When C6I2N4Se2 (P21/c) (at 6 GPa) is calculated with LDA, the calculated band gap is 0.00 eV.
When Pt2Al3 (P-3m1) (-2.4% uniaxial strain along [0001]) is calculated with r2SCAN, the calculated band gap is 0.00 eV.
When AlAs$_4$In$_4$P (Imm2, orthorhombic) is calculated with r2SCAN, the calculated band gap is 0.57 eV.
When Hf$_2$NiPtSi$_2$ (R3m, rhombohedral) is calculated with mBEEF, the calculated band gap is 1.03 eV.
We ran HSE06 on Co$_3$FeMnNi$_2$Pt (P2/m, monoclinic) (biaxial ε$_∥$ = +1.2%, (001) plane) and found that its calculated band gap is 0.00 eV.
When Bi$_2$ITe (R-3m, rhombohedral) (biaxial ε$_∥$ = -0.8%, (0001) plane) is calculated with r²SCAN+D3(BJ), the calculated band gap is 0.20 eV.
When CaPAsO6 (P312) (on the lattice of CaSbAsO6) is calculated with PBEsol, the calculated band gap is 2.14 eV.
We ran HSE12s on N$_2$OTi$_3$ (C2/m, monoclinic) (same cell size and shape as Ti$_3$C$_2$O) and found that its calculated band gap is 0.00 eV.
When CuInO$_6$Sn$_2$ (R3, rhombohedral) (-3% uniaxial strain parallel to [0001]) is calculated with LDA, the calculated band gap is 0.00 eV.
We ran HSE06 on CdCs$_2$GeTe$_4$ (I-42m, tetragonal) and found that its calculated band gap is 1.64 eV.
When Al$_3$Ga$_5$Se$_7$Te (P3m1, trigonal) (biaxial ε$_∥$ = -0.75%, (0001) plane) is calculated with HSE06+D3, the calculated band gap is 1.08 eV.
When CrB-type BNb (Cmcm, orthorhombic) (+2.25% (001) biaxial strain, out-of-plane dimension fixed) is calculated with PBEsol, the calculated band gap is 0.00 eV. When unstrained BNb (B_f, Cmcm) is measured, the band gap is 0 eV (a metal, no gap).
When C10H4N2S2 (P-1) (+1% biaxial strain in the (010) plane) is calculated with MS2, the calculated band gap is 2.09 eV.
When wurtzite GaP (P6$_3$mc, hexagonal) (+4.5% shear deformation between [1-100] and [0001]) is calculated with HSE06, the calculated band gap is 2.03 eV. When GaP (wurtzite, P63mc) is measured, the band gap is 2.13 eV (nanostructure, 4 K).
We ran mBEEF on AlCu$_3$Ni$_3$Rh (R3m, rhombohedral) and found that its calculated band gap is 0.00 eV.
We ran DD-r²SCANH on CO$_2$ (P4$_2$/mnm, tetragonal) (at a pressure of 1.5 GPa) and found that its calculated band gap is 11.69 eV.